Simulation summary

| crystal | space group | method | remark | energy of formation [eV/atom] | experiment |
|---|---|---|---|---|---|
| Ti₄HfSiN₂ | P6̄m2, no. 187 | r2SCAN+rVV10 | - | -1.2 | - |
| BaCoRhP2 | I-4m2 | PET-OMat-S (machine-learned potential) | - | -0.9 | - |
| PdSiS | Pca2₁, no. 29 | DFT (LDA) | doubtful: it includes the strain energy of another functional's geometry | -0.7 | - |
| BeZn₆Te₇ | R3, no. 146 | PET-OMAD-S (machine-learned potential) | - | -0.4 | - |
| antiperovskite Lu₃AlC | Pm3̄m, no. 221 | SCAN | - | -0.6 | - |
| AgAu₅P | P4/mmm, no. 123 | PET-OMat-S (machine-learned potential) | - | 0.0 | - |
| Zr₃Rh | Pm3̄n, no. 223 | DFT-PBEsol | - | -0.3 | - |
| SrMnIn₃ | Pm3̄m, no. 221 | DFT-HSE06 | - | -0.1 | - |
| LaAuZn2Si | Imm2 | vdW-DF3-opt1 | doubtful: it includes the strain energy of another functional's geometry | -0.6 | - |
| Cr₂Rh₃ | I4/mmm, no. 139 | DFT-PBEsol | - | -0.1 | - |
| LiAg₂BiCl₆ | R3, no. 146 | DFT-PBEsol | - | -1.0 | - |
| Pb₂ZnSnTe₄ | R3m, no. 160 | DFT-PBEsol | - | -0.3 | - |
| AlB2-type MgB2 | P6/mmm | DFT-r2SCAN | - | -0.2 | formation enthalpy = -55.66 kJ/mol, or -0.1923 eV/atom (calorimetry) |
| CuZrF₆ | P3̄, no. 147 | mBEEF | doubtful: it includes the strain energy of another functional's geometry | -3.1 | - |
| Hf₂NbS₅Te | Cm, no. 8 | r2SCAN+D3(BJ) | - | -1.5 | - |
| Zr₂NbSe₂Te₄ | P3m1, no. 156 | HSE06+D3(BJ) | doubtful: it includes the strain energy of another functional's geometry | -1.0 | - |
| Sb₂Au₂Sn | P3m1, no. 156 | SCAN | doubtful: it includes the strain energy of another functional's geometry | 0.0 | - |
| LaAuCu₂ | R3m, no. 160 | DFT-r2SCAN | - | -0.4 | - |
| Ag5PdSn2 | R3m | DFT-HSE06 | - | -0.1 | - |
| Y₂Zr₂Se₇ | C2/m, no. 12 | optPBE-vdW | doubtful: it includes the strain energy of another functional's geometry | -1.5 | - |
| Ta₃VCo₂ | Fmm2, no. 42 | DFT-PBEsol | - | -0.2 | - |
| RbAg₂TlSe₂ | P3̄m1, no. 164 | DFT-HSE06 | - | -0.6 | - |
| BeMgHgSe₃ | Cm, no. 8 | DFT-r2SCAN | - | -0.8 | - |
| Ni₂Cu₃Pt₃Al₂ | Pm, no. 6 | DFT-r2SCAN | - | -0.3 | - |